| Compound | Space group | System | Method | Remark | Result | experimental value |
|---|---|---|---|---|---|---|
| Hg3BiSbS2Cl8 | Cm | - | r2SCAN+D3(BJ) | - | cell volume per atom 26.6 Å3/atom | - |
| rhombohedral graphite (C) | R-3m | neutral C vacancy, under -0.75% of biaxial strain in the (0001) plane, 32-atom cell | rev-vdW-DF2 | - | average outward movement of the atoms coordinating the defect site 0.001 angstrom; greatest distance moved by any host atom 0.035 angstrom | - |
| Mg2SiO4 | Fd-3m | - | rigid-ion Morse (force field) | - | Hill-averaged shear modulus GH 98.75 GPa; E_Hill 250.9 GPa; C11 298.3 GPa; C12 124.1 GPa; C44 107.4 GPa | shear modulus = 119 GPa (single crystal, Brillouin scattering), C11 = 327 GPa (ringwoodite (γ), single crystal, Brillouin scattering), C12 = 112 GPa (γ, ringwoodite, spinel, 298 K), C44 = 126 GPa (γ, ringwoodite, spinel, 298 K); Mg2SiO4 (orthorhombic, Pnma): Young's modulus = 201 GPa (293 K, polycrystal average from single-crystal data) |
| cubic AgCu3I4 | P-43m | point defect Te_I, x_Te = 6.25% | GGA-PBEsol | - | unit cell dimension a 6.048 angstrom; volume change per atom -0.464 % | - |
| monoclinic ordered Mg0.75Zn0.25SiO3 | C2 | - | rigid-ion Morse (force field) | - | ΘD (elastic) 615.4 K | - |
| orthorhombic W2TaTi | Cmm2 | - | EAM (force field) | - | cell volume per atom 16.8 Å3/atom | - |
| orthorhombic ordered Sn0.5Ge0.5S0.5Se0.5 | Pmc2_1 | nanosheet, 3 ML | GLLB-SC | - | calculated Eg^dir 1.532 eV | - |
| trigonal ordered MoS1.5Te0.5 | P3m1 | neutral point defect S_Mo (next to 3 S and 3 Te), periodic cell with 24 atoms | PBE+D3(BJ) | - | average outward movement of the atoms coordinating the defect site 0.082 angstrom; greatest distance moved by any host atom 0.122 angstrom | - |
| orthorhombic PtTiSi2 (1 0 0) surface | Pmn2_1 | 8.1 Å thick | r²SCAN | doubtful: it includes the strain energy of another functional's geometry | γ_surf 1.08 J/m2 | - |
| monoclinic Sb2STe2 | P2_1/m | - | GGA-PBE | - | cell volume per atom 33.0 Å3/atom | - |
| CoNiGeSi | P21/m | (001) surface, 5.8 Å film | PET-OMat-S (machine-learned potential) | - | γ_surf 1.49 J/m2 | - |
| Hf3ZrS5Se3 | Pm | sheet, 1 layer | r2SCAN+rVV10 | - | IP 6.24 eV | - |
| Cd4I3Br3Cl2 | - | sheet | r²SCAN | - | mean nearest-neighbor separation 2.795 angstrom; geometric thickness (center to center of the outermost atoms) 3.620 angstrom; unit cell dimension a 8.111 angstrom; lattice parameter b 8.130 angstrom; average distance from I to its 3 nearest neighbors 2.966 angstrom; average distance from Br to its 3 nearest neighbors 2.810 angstrom | - |
| rhombohedral Sr2N (11-20) surface | R-3m | 5.7 Å thick | r²SCAN | - | work function φ 2.23 eV | - |
| HfTaNb4N6 | Pm | P substituting for N (next to 1 Hf, 3 Nb and 2 Ta), 1 in 12 | r²SCAN | - | substitution energy 3.56 eV | - |
| Ru (0001) surface | - | 6.4 Å thick | GGA-PBEsol | - | mean nearest-neighbor separation 2.572 angstrom; height difference between the highest and lowest nuclei in the film 4.098 angstrom; shortest interatomic distance 2.572 angstrom | - |